Calculated properties

Calculations on the (112̄0) face of hexagonal MoP (9.6 Å film) with PET-MAD-S 1.6 (machine-learned potential) yield a surface energy of 2.53 J m⁻².
Calculations on neutral Mn on the Co site (Mn_{Co}) in CoMnF₄ (Cmm2, no. 35) (24-atom cell) with PBE+U (remark: doubtful) yield a calculated largest energy gap near the Fermi level of 3.251 eV.
Calculations on ordered Mg₀.₆Zn₀.₄O (C2/m, no. 12) with DFT (PBE) yield a calculated energy gap of 2.49 eV.
Calculations on the (112̄0) face of AlGaAsSb (R3m, no. 160) (10.5 Å film) with rSCAN yield a conduction band minimum below the vacuum level of 4.34 eV.
With DFT (PBEsol), we obtain for the (010) face of MoWTa (Fmm2, no. 42) (9.2 Å film) a N(E) within ~0.2 eV of EF of 0.739 states/eV per atom.
Calculations on the (112̄0) face of WTaN₂ (P3m1, no. 156) (7.6 Å film) with SevenNet-l3i5 (machine-learned potential) yield a surface energy of 0.98 J m⁻².
Calculations on Bi substituting for Sn (site 1 of 2) in PdAuSn8 (C2) (1 in 24) with r2SCAN meta-GGA (remark: doubtful: it includes the strain energy of another functional's geometry) yield a substitutional energy of 0.18 eV.
With DFT (PBE), we obtain for CuAu-ordered GaSb₀.₅As₀.₅ (P4̄m2, no. 115) a unit cell dimension a of 4.231 Å, a c lattice constant of 5.998 Å, a density of 5.199 g/cm³, an average nearest-neighbor distance ⟨dNN⟩ of 2.565 Å and a mean Ga–neighbor distance (4 nearest neighbors) of 2.594 Å.
With r2SCAN+D3(BJ), we obtain for a Bi-on-Si substitution (Bi_{Si}) in Cd₂GeSiO₆ (R3, no. 146) (1 in 4) a substitutional energy of 6.74 eV.
Calculations on the (001) surface of BaSn (Cmcm) (4.7 Å film) with DFT (PBE) yield a N(E) within ~0.2 eV of EF of 1.278 states/eV per atom.
Calculations on a neutral missing Al atom (v_{Al}) (site 1 of 2) in D022 Al₃Ta (36-atom cell) with DFT (PBE) yield a N(E) within ~0.4 eV of EF of 0.283 states/eV per atom.
Calculations on clinoenstatite-type MgGeO₃ with DFT (PBE) yield a unit cell dimension a of 9.718 Å, a unit cell dimension b of 9.053 Å, a c lattice constant of 5.227 Å, a density of 4.266 g/cm³, an average nearest-neighbor distance ⟨dNN⟩ of 1.820 Å and a conventional unit cell angle β of 101.1 deg. Measurements on it find a = 9.604, b = 8.937, c = 5.16 Å (298 K, X-ray powder diffraction, on the paper's own axes). Measurements on MgGeO3 (ilmenite, R-3) find a density of 4.97 g/cm³.
Calculations on the (110) face of W₆Ti (C2/m, no. 12) (8.6 Å film) with EAM (force field) yield a surface energy of 2.66 J m⁻².
With DFT-LDA, we obtain for the (010) surface of SnGeTe2 (Cm) (6.4 Å film) a surface energy of 0.51 J m⁻².
Calculations on neutral Li on the Cr site (Li_{Cr}) in TiCrLiO₄ (Imma, no. 74) (28-atom cell) with DFT (PBEsol) (remark: doubtful: the moment doesn't fit the electron count, so bands are partly filled on this k-mesh) yield a calculated largest energy gap near the Fermi level of 1.147 eV and a calculated energy of the lowest unoccupied state relative to the highest occupied state of 0.000 eV.
With DFT (PBEsol), we obtain for a Nb-on-W substitution (Nb_{W}) in a sheet of ordered W₀.₅Mo₀.₅O₃ (1 in 4) (remark: doubtful) a total spin moment ms of the cell of 0.334 μB and a largest atomic spin magnetic moment of 0.023 μB.
Calculations on the (112̄0) face of PtNi (P6̄m2, no. 187) (9.4 Å film) with DFT (PBEsol) yield a surface energy of 2.25 J m⁻².
With DFT (PBEsol), we obtain for the (0001) face of PtMn₃ (P6₃/mmc, no. 194) (4.0 Å film) (remark: doubtful) an average nearest-neighbor distance ⟨dNN⟩ of 2.316 Å, an extent of the slab's atomic coordinates along the surface normal of 1.984 Å and a shortest nearest-neighbor distance of 2.250 Å.
With HSE06@PBE, we obtain for the (001) face of rocksalt CaO (14.3 Å film) a calculated minimum direct energy gap of 4.341 eV. In the lab, bulk CaO (Fm-3m) shows a smallest direct gap of 7.08 eV (assigned to Γ though others put the least direct gap at X, at an unstated temperature).
With DFT (PBE), we obtain for a 2D form of CrAgP₂Se₆ (C2, no. 5) (1 layer) an ionization potential (IP) of 5.33 eV.
With DFT (PBE), we obtain for Ru2CoCuAl8 (P4/mmm) a heat of formation of -0.40 eV per atom.
Calculations on ordered Hf₀.₂₅Zr₀.₇₅O₂ (I4̄2m, no. 121) with DFT (PBE) yield a me* of 0.84 m_e.
Calculations on a neutral missing Hf atom (v_{Hf}) in PtHfSe₄ (P3̄m1, no. 164) (24-atom cell, from the pure elements) with SevenNet-l3i5 (machine-learned potential) (remark: doubtful: it includes the strain energy of another functional's geometry) yield a defect formation enthalpy ΔHf of 6.29 eV.
With DFT (PBEsol), we obtain for a Mn-on-Cd substitution (Mn_{Cd}) in CdS (Imm2, no. 44) (under -1% of biaxial strain in the (110) plane, 1 in 16) a total spin moment ms of the cell of 5 μB and a largest atomic spin magnetic moment of 4.071 μB.
Calculations on a 2D form of CuBr₂ (C2/m, no. 12) (1 layer) with PBEsol+D3(BJ) yield a work function φ of 5.78 eV.
With DFT (PBE), we obtain for an Ag-on-Mn substitution (Ag_{Mn}) in NiAs-type MnSe (P6₃/mmc, no. 194) (1 in 18) (remark: doubtful: the moment doesn't fit the electron count, so bands are partly filled on this k-mesh) a total spin moment ms of the cell of 4.754 μB and a largest atomic spin magnetic moment of 4.092 μB.
With r2SCAN meta-GGA, we obtain for a sheet of Na2ReBr6 a magnetization M of 0.33 Bohr magnetons per atom.
With r2SCAN meta-GGA, we obtain for the (010) face of orthorhombic InAgS₂ (12.3 Å film) an ionization potential (IP) of 6.05 eV.
With DFT (PBEsol), we obtain for a Ta-on-Zr substitution (Ta_{Zr}) in AlB2-type ZrB₂ (P6/mmm, no. 191) (1 in 8) a N(E) within ~0.4 eV of EF of 0.143 states/eV per atom.
Calculations on a neutral missing O atom (v_{O}) (2-fold site) in tetragonal perovskite TiPbO₃ (under +0.5% of biaxial strain in the (001) plane, 30-atom cell, from the pure elements) with DFT (PBEsol) (remark: doubtful: it includes the strain energy of another functional's geometry) yield a defect formation enthalpy ΔHf of 4.87 eV.
With PET-OMat-S (machine-learned potential), we obtain for the (110) face of Sn₄Cu (Ccce, no. 68) (8.3 Å film) a surface energy of 0.41 J m⁻².
Calculations on the (112̄0) face of α-NaFeO2-type BiKS₂ (6.2 Å film) with HSE06@PBE yield an ionization potential (IP) of 4.62 eV.